DFT results

1. Na₃CaBiSe₄ (space group #215): SevenNet-l3i5 (machine-learned potential) atomic volume 32.9 Å^3/atom
2. α-quartz silica: SevenNet-0 (machine-learned potential) atomic volume 13.4 Å^3/atom [measured: volume 12.58 Å³/atom (diffraction)]
3. NbO (space group Pm-3m), +1% biaxial strain in the (001) plane: MACE-MPA-0 (machine-learned potential) atomic volume 13.0 Å^3/atom [measured: unstrained NbO (Pm-3m): volume 12.44 Å³/atom (diffraction)]
4. SrAsNO₂ (space group #123): DFT-PBEsol atomic volume 11.4 Å^3/atom
5. SnWO₅ (space group #31), (010) in-plane biaxial strain of -1.5%: DFT-PBEsol atomic volume 13.7 Å^3/atom
6. Ge₂HfTiO₆ (space group #123): DFT-PBEsol atomic volume 12.4 Å^3/atom
7. W2S3Se (space group P3m1): DFT (LDA) atomic volume 17.6 Å^3/atom
8. Pb₃Se₂Te (space group #12), ordered, space group C2/m: GFN1-xTB (tight binding) atomic volume 27.3 Å^3/atom
9. Pd₂NiB₃ (space group #63), uniaxial [010] strain of +2%: DFT-PBEsol atomic volume 9.4 Å^3/atom
10. ordered Co₂Si₀.₇₅Ge₀.₂₅ (space group #6), spins antiparallel between neighbouring (010) planes: DFT-PBEsol atomic volume 10.4 Å^3/atom
11. V₃Sb₇ (space group #229): DFT (LDA) atomic volume 20.8 Å^3/atom
12. bismuth niobate (BiNbO₄) (space group #65): SevenNet-0 (machine-learned potential) atomic volume 14.7 Å^3/atom [measured: BiNbO4 (P-1): volume 13.55 Å³/atom (diffraction)]
13. ordered Ge₀.₂₅Si₀.₇₅O₂ (space group #10), uniaxial [100] strain of +1%: rigid-ion Morse (force field) atomic volume 8.7 Å^3/atom
14. A15 Mo₃Pt (space group #223), uniaxial [111] strain of -0.8%: MACE-MPA-0 (machine-learned potential) atomic volume 15.7 Å^3/atom [measured: unstrained Mo3Pt (Pm-3n): volume 15.50 Å³/atom (diffraction)]
15. ordered Cd₀.₅Hg₀.₅Se (space group #156), uniaxial [11̄00] strain of +1.2%: Stillinger-Weber (force field) atomic volume 28.1 Å^3/atom
16. LaSnAlTiO₆ (space group #216): DFT-r2SCAN atomic volume 11.4 Å^3/atom
17. sodium cobalt oxide (NaCoO₂) (space group #59): DFT-PBEsol atomic volume 9.6 Å^3/atom
18. Ca₂FeMoSb₄ (space group #115), 6 GPa: DFT-r2SCAN atomic volume 22.5 Å^3/atom
19. bismuth chloride (BiCl₃) (space group #221), (001) in-plane biaxial strain of +1%: DFT-PBEsol atomic volume 39.5 Å^3/atom [measured: unstrained BiCl3 (Pna21): volume 27.58 Å³/atom (diffraction)]
20. ordered Mg₀.₅Zn₀.₅O (space group #123): MACE-MPA-0 (machine-learned potential) atomic volume 9.9 Å^3/atom
21. t-zirconia: PET-OMAD-S (machine-learned potential) atomic volume 11.1 Å^3/atom [measured: volume 11.16 Å³/atom (diffraction)]
22. WTa₂ (space group #164): DFT (LDA) atomic volume 16.5 Å^3/atom
23. Cd₂HgF₆ (space group #164), (0001) in-plane biaxial strain of +3%: DFT-PBEsol atomic volume 13.6 Å^3/atom
24. galaxite (manganese aluminate): DFT-PBEsol (remark: not the ground state) atomic volume 9.9 Å^3/atom
25. Pd4GeTi (space group P-6m2), at 3 GPa: MACE-MPA-0 (machine-learned potential) atomic volume 15.1 Å^3/atom
26. huntite-type LaFe₃B₄O₁₂: SevenNet-0 (machine-learned potential) (remark: not the ground state) atomic volume 10.6 Å^3/atom [measured: volume 10.09 Å³/atom (diffraction)]
27. BST50 (BaSrTi₂O₆) (space group #107), (100) in-plane biaxial strain of -2%: rigid-ion Morse (force field) atomic volume 12.1 Å^3/atom
28. HfNbTi₂O₈ (space group #35), uniaxial [100] strain of +2%: MACE-MPA-0 (machine-learned potential) atomic volume 11.9 Å^3/atom
29. ordered Sn₀.₂₅Si₀.₇₅ (space group #156): DFT-PBEsol atomic volume 23.2 Å^3/atom
30. W₃Ag (space group #10): EAM (force field) atomic volume 16.7 Å^3/atom
31. Sr₂HfTiO₆ (space group #25), (001) in-plane biaxial strain of +3%: MACE-MPA-0 (machine-learned potential) atomic volume 13.9 Å^3/atom
32. TiTaGeSi₃ (space group #5): DFT-PBEsol atomic volume 14.5 Å^3/atom